DFT results

Crystal & Space group & Theory & Remark & ω$_{max}$(Γ) [cm^-1] & observed \\
\hline
BeZn$_{2}$Te$_{3}$ & P3m1, trigonal & DFT-HSE06 & without LO-TO splitting & 472 & - \\
Ti2MoVN4 & P3m1 & MACE-MPA-0 (machine-learned potential) & without LO-TO splitting & 572 & - \\
8H-zinc(II) sulfide & - & DFT-r2SCAN & without LO-TO splitting & 342 & ZnS (F-43m): highest zone-centre phonon 277.5 cm⁻¹ (16 K, Raman scattering) \\
Ta$_{2}$Ti & I4/mmm, tetragonal & DFT-PBEsol & without LO-TO splitting & 207 & - \\